Computed values

Compound & Symmetry & System & Theory & Remark & Result & expt. \\
\hline
TaNbC2 & I41/amd & - & GGA-PBEsol & - & elastic constant C33 758.5 GPa; elastic constant C44 183.5 GPa; Poisson's ratio (Hill average) 0.219; longitudinal speed of sound in a polycrystal 7.543 km/s; transverse speed of sound in a polycrystal 4.526 km/s; elastic Debye temperature 670.6 K & - \\
hexagonal WC & - & Nb$_{W}$ defect, substituted fraction x = 1/18 & PBEsol+DMFT & - & largest lasting moment of a d shell in the paramagnet 0.030 μB; largest instantaneous moment of a d shell 1.649 μB & - \\
trigonal RuIr$_{2}$Si$_{2}$ & P-3m1 & - & MACE-MPA-0 (machine-learned potential) & - & lowest optical phonon at the zone centre (negative if imaginary) 120.3 cm⁻¹ & - \\
tetragonal CaRu$_{4}$Sn$_{6}$ & I-42m & (001) surface, thickness t = 14.7 Å & LDA & - & work function 4.62 eV & - \\
monoclinic Cd$_{3}$O$_{2}$Cl$_{2}$ & P2$_{1}$/c & (010) surface, thickness t = 10.1 Å & HSE & - & mean distance to the nearest neighbour 2.260 Å; distance between the film's outermost nuclei 9.333 Å; shortest distance between two atoms 2.072 Å & - \\
In2Al3P4Sb & Cm & - & HSE & - & energy of formation -0.48 eV per atom & - \\
In4AlP3Sb2 & I-4m2 & Ga substituting for In (next to 4 P), 1 in 12 & GGA-PBEsol & doubtful: it relaxed to a cell whose proportions differ from the given one's by over 8% & calculated widest gap near the Fermi level 0.227 eV; calculated gap between filled and empty levels 0.227 eV & - \\
hexagonal Ba$_{5}$Zn$_{6}$ & P-6m2 & - & PET-OMat-S (machine-learned potential) & - & energy of formation -0.16 eV per atom & - \\
Ti3MoRh2 & P-3m1 & - & GGA-PBEsol & - & density of states within about 0.4 eV of the Fermi level 0.527 states/eV per atom & - \\
trigonal ScPd$_{2}$In$_{2}$ & P-3m1 & (0001) surface, thickness t = 5.5 Å & GGA-PBEsol & - & surface energy 1.06 J/m² & - \\
Hf2Zr2NbS10 & P-3m1 & neutral S-on-Hf antisite, 45-atom cell & rVV10 & - & density of states within about 0.4 eV of the Fermi level 0.221 states/eV per atom & - \\
tetragonal Ca$_{2}$IrPd$_{3}$Ga$_{4}$ & P-4m2 & - & GGA-PBEsol & - & density of states within about 0.4 eV of the Fermi level 0.428 states/eV per atom & - \\
tetragonal GeS$_{2}$ & I-42d & Au$_{Ge}$ defect, substituted fraction x = 1/10 & AM05 & - & net spin moment of the cell 1 μB; largest spin moment on one atom 0.171 μB & - \\
monoclinic Pb$_{5}$CdS$_{6}$ & C2/m & (010) surface, thickness t = 12.3 Å & GGA-PBEsol & - & surface energy 0.40 J/m² & - \\
KFeCr2O8 & C2/m & neutral Fe-on-Cr antisite, 36-atom cell & r2SCAN+rVV10 & not the ground state & net spin moment of the cell 17 μB; largest spin moment on one atom 3.953 μB & - \\
cubic TaFeRhZn & F-43m & (110) surface, thickness t = 4.2 Å & r²SCAN & - & density of states within about 0.2 eV of the Fermi level 0.701 states/eV per atom; spin polarisation near the Fermi level -45.89 %; largest spin moment on one atom 2.541 μB & - \\
Ti2Co3Ga & P-3m1 & - & MACE-MPA-0 (machine-learned potential) & - & bulk modulus 177 GPa & - \\
trigonal AlNbCN & P3m1 & neutral N$_{Al}$ defect (next to 4 C), 36-site supercell & N12 & - & density of states within about 0.4 eV of the Fermi level 0.195 states/eV per atom & - \\
Sc2Fe3Si & P63/mmc & - & AM05 & - & density of states within about 0.4 eV of the Fermi level 0.890 states/eV per atom; spin polarisation near the Fermi level -18.58 %; largest spin moment on one atom 1.581 μB & - \\
monoclinic Ca$_{2}$IrRhSi$_{2}$ & P2$_{1}$/m & - & r²SCAN & - & energy of formation -0.89 eV per atom & - \\
MgZrSe2 & P63/mmc & - & HSE & - & calculated band gap 0.67 eV & - \\
Nb5Ru & P4/mmm & - & PET-OMat-S (machine-learned potential) & - & elastic constant C44 31.58 GPa; Poisson's ratio (Hill average) 0.394; longitudinal speed of sound in a polycrystal 5.296 km/s; transverse speed of sound in a polycrystal 2.214 km/s; elastic Debye temperature 286.9 K & - \\
tetragonal Zr$_{2}$CrZn & P4/mmm & (110) surface, thickness t = 11.5 Å & r2SCAN+rVV10 & doubtful: the reference from which the result counts may be unsound & surface energy 1.54 J/m² & - \\
In$_{2}$Te & - & film with its surfaces parallel to the (100) planes, ≈9 Å thick, In → Tl substitution at the outermost In sites & r²SCAN & - & density of states within about 0.2 eV of the Fermi level 0.376 states/eV per atom & - \\
monoclinic BeP$_{2}$ & P2$_{1}$/c & (001) surface, thickness t = 10.3 Å & HSE & - & ionization potential 5.58 eV & - \\
rhombohedral CsKOs$_{2}$F$_{12}$ & R-3m & - & r²SCAN & - & volume 16.7 Å³ per atom & - \\
orthorhombic Cu$_{2}$GeTe$_{3}$ & Fdd2 & - & GGA-PBEsol & - & density of states within about 0.4 eV of the Fermi level 0.274 states/eV per atom & - \\
monoclinic CaMg$_{3}$O$_{12}$ & C2 & - & MACE-MPA-0+D3(BJ) (machine-learned potential) & - & shear modulus (Hill average) 40.18 GPa; Young's modulus (Hill average) 106.7 GPa; highest zone-centre vibration of the computed cell 897.5 cm⁻¹; energy of mixing from CaO3 and MgO3 in the Aea2 structure 6.735 meV/atom; Poisson's ratio (Hill average) 0.328; longitudinal speed of sound in a polycrystal 7.167 km/s & - \\
CsPb2Cl5 & Immm & - & GGA-PBEsol & - & calculated band gap 3.24 eV & CsPb2Cl5 (tetragonal layered, I4/mcm): optical gap = 4.27 eV (optical absorption) \\
hexagonal CaNiSi$_{2}$ & P6$_{3}$/mmc & (11-20) surface, thickness t = 9.6 Å & r²SCAN & - & calculated band gap 0.00 eV & - \\
cubic Cs$_{2}$TaBr$_{6}$ & Fm-3m & (110) surface, thickness t = 15.1 Å & HSE12s & - & work function 3.93 eV & - \\
tetragonal ZrPdIn$_{2}$ & P4/mmm & (110) surface, thickness t = 4.5 Å & r2SCAN+D3(BJ) & - & surface energy 1.44 J/m² & - \\